DFT results

In the lab, CoB (Pnma) shows a volume of 7.86 Å³/atom (diffraction). We ran r2SCAN on CoB (#141) and found that its average volume per atom is 8 Å^3/atom.